First-principles data

stannite Ag₂ZnSiSe₄; HSEsol; ΔE_f -0.46 eV/atom
cubic Mn₂CoPd in Fm-3m; r²SCAN; modulus of rigidity (G) 74 GPa; Young modulus 192 GPa
orthorhombic GdMnNi₂Cu₂(100) in Imm2; r²SCAN; vacuum work function 3.63 eV
karrooite (MgTi₂O₅) in Cmcm; HSE; theoretical band gap 4.49 eV [observed: band gap 3.4 eV (pseudobrookite)]
GaTi3Ge3TaO16 in Cmmm; r²SCAN; volume per atom 10.1 Å³/atom
BaSr2Hf6N9 in P63/mmc; r²SCAN; minimum ħω_p over polarizations 4.46 eV; middle principal plasma frequency normalised by the highest 1; solar-weighted absorptance of a planar surface 49 %; visible light transmission (VLT) at 10 nm film thickness 89 %; quasi-static Q_LSPR (−ε_1/ε_2) at 633 nm 0.00; R(633 nm) 21 %
rhombohedral LiRuO₃ in R3c; r²SCAN; ΔE_f -1.47 eV/atom
monoclinic Ag₂SiTe₃(110) in Cc; r²SCAN; specific surface energy 0.25 J/m^2
Sr4In3Ga4Al3Ge13 in P-43n; r²SCAN; min. optical phonon freq. 42 cm^-1; maximum phonon frequency ω_max at the Gamma point (no NAC) 328 cm^-1; frequency of Sr vibrating in phase with its periodic images 63 cm^-1
Pd2TiO6 in C2/m; r²SCAN; net spin moment 0.00 Bohr magnetons per atom
PrHg6 in P4/mmm, (001) surface; r²SCAN; vacuum work function 3.61 eV
monoclinic SiO₂(112) in Cc; r²SCAN (remark: may be polar); specific surface energy 1.81 J/m^2 [observed: SiO2 (amorphous): mean surface energy 0.26 J/m² (296 K, total surface energy, anhydrous, heat of solution)]
monoclinic MnPtO₄ in P2/c; r2SCAN+U; volume per atom 9.9 Å³/atom
rhombohedral HfTaC₂ in R-3m; phonons alone in r2SCAN, at 300 K; r2SCAN electron mean free path at 300 K 6.4 nm
tetragonal CaIr₂Si₂ in I4/mmm; r²SCAN; volume per atom 16.7 Å³/atom
monoclinic FeVO₄ in C2/m; r2SCAN+U; volume per atom 11.7 Å³/atom [observed: FeVO4 (Cmcm): volume 11.86 Å³/atom (diffraction)]